When ZrGeO4 (I41/a) is calculated with WC, the calculated electronic band gap is 3.6 eV.
When B3 MgO is calculated with r2SCAN+D4, the calculated electronic band gap is 4.4 eV. Experimentally, MgO (rocksalt, Fm-3m) has a band gap of 7.5 eV (approximate value).
We ran HSE06@PBE on wurtzite BAs (P63mc) (+2% biaxial strain in the (0001) plane) and found that its calculated electronic band gap is 1.7 eV. As measured, unstrained BAs (zincblende, F-43m) has a band gap of 1.82 eV.
When SrBrI (P3m1) is calculated with GW (G0W0@LDA), the calculated electronic band gap is 5.9 eV. As measured, SrBrI (Pnma) has an optical gap of 5.7 eV (78 K).